compound  space group  system  experiment  functional  remark  result
Y₃Sc₂InN₆  No. 65  -  -  HSE06  -  calculated smallest valence-to-conduction band gap at the same k-point 1.614 eV
K₃Sr₃P₂Sb  No. 189  -  -  GW (G0W0@HSE06)  -  calculated smallest valence-to-conduction band gap at the same k-point 1.272 eV
AgTlTe  Pnma  +0.8% biaxial strain in the (001) plane  -  PBE0  -  calculated smallest valence-to-conduction band gap at the same k-point 1.773 eV
KAgSe  No. 129  +5.4% [001]/[110] shear strain  -  HSE06  -  calculated smallest valence-to-conduction band gap at the same k-point 1.361 eV; strain energy per atom 3.170 meV/atom; shearing stress (τ) 0.711 GPa
MoN₂  No. 194  -  -  DD-RSH-CAM  -  calculated smallest valence-to-conduction band gap at the same k-point 1.455 eV
Pb₂HfSnO₆  No. 146  -  -  HSE06  -  calculated smallest valence-to-conduction band gap at the same k-point 4.576 eV
Al₅P₃As₂  No. 119  -  -  HSE06  -  calculated smallest valence-to-conduction band gap at the same k-point 2.332 eV
SnGeSTe  R3m  +2.4% biaxial strain in the (0001) plane, other dimensions held  -  evGW0@r2SCAN  -  calculated smallest valence-to-conduction band gap at the same k-point 0.290 eV
SbS₂  No. 12  -  -  HSE06+D3(BJ)  -  calculated smallest valence-to-conduction band gap at the same k-point 1.084 eV
cinnabar (HgS)  -  uniaxial [0001] strain of -0.75%  unstrained HgS (P3221): band gap 2.0 eV  DD-r2SCANH  -  calculated smallest valence-to-conduction band gap at the same k-point 2.390 eV
Si₅C₃  No. 121  uniaxial [001] strain of +3%  -  Hartree-Fock  -  calculated smallest valence-to-conduction band gap at the same k-point 6.935 eV
Ge₅Si  No. 164  -  -  r2SCAN+rVV10  -  calculated smallest valence-to-conduction band gap at the same k-point 0.242 eV
MgF₂  No. 205  8 GPa  MgF2 (P42/mnm) at ambient pressure: band gap 12.4 eV (reflectance)  HSE06  -  calculated smallest valence-to-conduction band gap at the same k-point 9.935 eV
Cs₂SrPb₂Se₄  No. 12  -  -  HSE06  -  calculated smallest valence-to-conduction band gap at the same k-point 1.734 eV; hole effective mass (harmonic mean over directions) 0.940 mₑ; Voigt–Reuss–Hill shear modulus 8.03 GPa; VRH-averaged elastic modulus E 20.81 GPa; Hill-averaged Poisson ratio 0.295; polycrystalline P-wave velocity 2.279 km/s
CaZn2As2  P-3m1  -3% biaxial strain in the (0001) plane, other dimensions held  -  PBE0  -  calculated smallest valence-to-conduction band gap at the same k-point 2.324 eV
Ga2Se2Te  I41md  +1% uniaxial strain along [001], other dimensions held  -  HSE06  -  calculated smallest valence-to-conduction band gap at the same k-point 2.616 eV; strain energy per atom 0.386 meV/atom; uniaxial stress (+ tensile, − compressive) 0.416 GPa
KBrCl₂  No. 166  +3% [1-100]/[0001] shear strain  -  HSE06  -  calculated smallest valence-to-conduction band gap at the same k-point 4.003 eV; strain energy per atom 0.058 meV/atom; shearing stress (τ) 0.016 GPa
Y₃CuSnSe₇  No. 173  keeping the La₃CuSnSe₇ lattice  -  DD-RSH-CAM  -  calculated smallest valence-to-conduction band gap at the same k-point 2.668 eV
Sr₂YAgSe₄  No. 10  4 GPa  -  vdW-DF-cx  -  calculated smallest valence-to-conduction band gap at the same k-point 1.093 eV
M'-YTaO4  P2/c  -  YTaO4 (C2/c): band gap 5.0 eV (transmittance)  sX-LDA  -  calculated smallest valence-to-conduction band gap at the same k-point 5.776 eV
wurtzite BeS  No. 186  1.5 GPa  -  TPSS  -  calculated smallest valence-to-conduction band gap at the same k-point 5.398 eV
GaAlInB2N5  Cm  -2.4% biaxial strain in the (001) plane  -  DD-r2SCANH  -  calculated smallest valence-to-conduction band gap at the same k-point 3.770 eV
CdI2-type SiS₂  -  -  -  r2SCAN0  -  calculated smallest valence-to-conduction band gap at the same k-point 3.879 eV
GaAlB₂N₄  No. 160  20 GPa  -  HSE06  -  calculated smallest valence-to-conduction band gap at the same k-point 5.343 eV
Ga₄AlSb₅  No. 44  +2.25% [001]/[010] shear strain  Al0.2Ga0.8Sb (alloy, F-43m): band gap 0.94 eV (300 K, cast ingot, p-type 8.6e17 to 2.8e18 cm-3, optical)  B3PW91  -  calculated smallest valence-to-conduction band gap at the same k-point 1.024 eV
InGa₄As₂Sb₃  No. 44  (001) in-plane biaxial strain of +2%, no out-of-plane cell relaxation  -  HSE06  -  calculated smallest valence-to-conduction band gap at the same k-point 0.226 eV; strain energy per atom 8.728 meV/atom; average in-plane stress (σxx + σyy)/2 (tensile > 0) 2.431 GPa
Ca₂MgS₃  No. 164  -  -  M06-2X  -  calculated smallest valence-to-conduction band gap at the same k-point 6.840 eV
Sc₃BiSeTe₅  No. 8  under biaxial strain of -1% in the (100) plane  -  M05-2X  -  calculated smallest valence-to-conduction band gap at the same k-point 3.622 eV
TiW2O8  P-3m1  -  -  HSE06+D3  -  calculated smallest valence-to-conduction band gap at the same k-point 4.091 eV
ThTeF₂  No. 59  -  -  revM06  -  calculated smallest valence-to-conduction band gap at the same k-point 3.699 eV
Pt₃S₂Se₄  No. 156  keeping the Sn₃S₂Se₄ lattice  -  HSEsol+SOC  -  calculated smallest valence-to-conduction band gap at the same k-point 1.181 eV
Cd₃Se₂Te  No. 156  -  -  WC  doubtful: the gap is so narrow that the bands may be crossed or inverted  calculated smallest valence-to-conduction band gap at the same k-point 0.070 eV